With DFT (LDA), we obtain for CaMgZnAl (F-43m) (external pressure of 6 GPa) a N(E) within ~0.2 eV of E_F of 0.280 states/eV per atom and a mean magnitude of the group velocity on the Fermi surface of 9.355 10⁵ m/s.

With DFT-PBEsol, we obtain for CaScAs (P4/nmm) a K_0 of 58 GPa.

Calculations on B2Al4N5As (P3m1) with DFT-HSE06 yield a lowest ω_opt(Γ) (< 0 if imaginary) of 45.05 cm^-1.

Calculations on Ni₂CrS₄ (I-42m) with r2SCAN+rVV10 yield a V/N of 18.2 Å^3/atom.

With DFT-PBEsol, we obtain for PbZn₃Se₂STe (Cm) a formation energy of -0.48 eV/atom.

Calculations on Ag2Zn2AlGaSe6 (P1) with BEEF-vdW yield a calculated minimum direct band gap of 0.293 eV.

Calculations on HgI (I4/mmm) with r2SCAN+D3(BJ) (remark: without LO-TO splitting) yield a highest phonon wavenumber at q = 0 (without LO–TO splitting) of 211 cm^-1. Experiment gives it a highest zone-centre phonon of 194 cm⁻¹ (Raman and infrared spectroscopy).

Calculations on LaHBr₂ (R3m) with PET-MAD-S 1.6+D3(BJ) (machine-learned potential) yield a Hill-averaged shear modulus G_H of 14.21 GPa, a Young's modulus (Voigt–Reuss–Hill average) of 35.61 GPa, a single-crystal elastic constant C11 of 77.29 GPa, a single-crystal elastic constant C12 of 18.57 GPa, a single-crystal elastic constant C13 of 9.12 GPa and a single-crystal elastic constant C33 of 24.08 GPa.

With mTASK, we obtain for RuTeSe (Pmn21) a calculated electronic band gap of 0.95 eV.

With DFT-PBEsol, we obtain for Co₂HfSi₂ (I4/mmm) (biaxially strained by -3% in the (100) plane) an e-ph coupling constant of 0.236 and a mean free path l_e of conduction electrons at 300 K of 9.541 nm.

With DFT-PBEsol, we obtain for NiAgBi₄ (P4/mmm) a V/N of 25.9 Å^3/atom.

Calculations on Pb₅Se₇ (C2/m) (lattice parameters set to Sn₅Se₇ values) with DFT-PBEsol yield an average nearest-neighbor distance of 2.823 Å and an avg. 1NN shell distance (Pb site) of 2.848 Å.

Calculations on infinite-layer SrCuO₂ (P4/mmm) with PBEsol+D3(BJ) yield a V/N of 12.7 Å^3/atom.

Calculations on Cd2Mg4S5O (Cm) with DSH yield a calculated electronic band gap of 3.06 eV.

Calculations on CeC₂ (I4/mmm) with DFT-PBEsol yield a ρ_calc of 6.348 g cm⁻³, an average nearest-neighbor distance of 1.698 Å, a unit-cell parameter a of 3.706 Å, a length of lattice vector c of 6.252 Å and a mean Ce-site bond distance (CN = 10) of 2.655 Å. Experiment gives it a density of 5.6 g/cm³ (X-ray) and a = 3.878, c = 6.488 Å.

With PET-OMat-S (machine-learned potential), we obtain for Nb₂PtPd (I4/mmm) a V/N of 16.5 Å^3/atom.

With DFT-r2SCAN, we obtain for Sn₃O₂I₂ (C2/m) a direction-averaged hole mass m_h (harmonic mean) of 0.430 m_0.

With DFT-HSE06, we obtain for Sr₂AgMg (Amm2) a N(E) within ~0.2 eV of E_F of 0.662 states/eV per atom, a mean magnitude of the group velocity on the Fermi surface of 5.011 10⁵ m/s, a Hill-averaged shear modulus G_H of 9.68 GPa, a Young's modulus (Voigt–Reuss–Hill average) of 25.25 GPa, a Hill-averaged Poisson ratio of 0.304 and a longitudinal acoustic velocity (polycrystalline average) of 3.134 km s⁻¹.

With DFT-PBEsol, we obtain for zircon-type LuVO4 (I41/amd) (+2.4% biaxial strain in the (001) plane) a V/N of 13.1 Å^3/atom. Measurements on unstrained LuVO4 (I41/amd) find a volume of 12.80 Å³/atom (298 K, diffraction).

Calculations on CaCo₂O₆ (P-31m) (ε = +2.25% along [11-20], all other strain components zero) with DFT-HSE06 (remark: doubtful: the cells may be in different spin or electronic states, so their differences needn't come from the stated change) yield a calculated electronic band gap of 0.83 eV.

With revPBE0, we obtain for In₂GeS (I-42d) a calculated electronic band gap of 1.18 eV.

Calculations on KAlO₃ (P4mm) with DFT-PBEsol yield a calculated electronic band gap of 0.00 eV.

With HSE12s, we obtain for full-Heusler TaFe₂Al (biaxially strained by +2.4% in the (110) plane) a calculated minimum direct band gap of 1.473 eV.

With DFT-PBEsol, we obtain for monoclinic BaBiO₃ (C2/m) (biaxially strained by +1% in the (001) plane) (remark: doubtful: the gap is so narrow that the bands may be crossed or inverted) a calculated minimum direct band gap of 0.985 eV.

With DFT-PBEsol, we obtain for hexagonal ZrO (P-62m) (under uniaxial strain of +0.8% in the [1-100] direction) a lowest ω_opt(Γ) (< 0 if imaginary) of 189.3 cm^-1.

With DFT-r2SCAN, we obtain for CuPS₃ (P4₂/mnm) a V/N of 21.1 Å^3/atom.

Calculations on RuAl₂ (I4/mmm) (under uniaxial strain of -0.75% in the [110] direction) with GAM yield a strain energy of 1.022 meV/atom and an applied uniaxial stress (σ > 0 for tension) of -2.692 GPa.

Calculations on SrAg2PbGe (Imm2) with DFT-r2SCAN (remark: without LO-TO splitting) yield a highest phonon wavenumber at q = 0 (without LO–TO splitting) of 200 cm^-1.

With rVV10, we obtain for TiZrSSe₃ (P1) a unit-cell parameter a of 3.675 Å, a unit cell dimension b of 6.378 Å, a length of lattice vector c of 7.077 Å, a ρ_calc of 4.779 g cm⁻³, an average nearest-neighbor distance of 2.526 Å and an average nearest-neighbor distance around Ti (CN = 6) of 2.590 Å.

Calculations on LaAg₂Al₂ (I4/mmm) (under uniaxial strain of +1% in the [110] direction) with DFT-PBEsol yield a N(E) within ~0.2 eV of E_F of 0.623 states/eV per atom, a strain energy of 0.365 meV/atom and an applied uniaxial stress (σ > 0 for tension) of 0.641 GPa.

With PET-OMAD-S (machine-learned potential), we obtain for In₃Ga₂B₂As₇ (R3m) a V/N of 22.3 Å^3/atom.

Calculations on PdAgO₂ (Pmmm) (biaxially strained by +1% in the (001) plane) with MACE-MPA-0 (machine-learned potential) yield a lowest ω_opt(Γ) (< 0 if imaginary) of 100.7 cm^-1.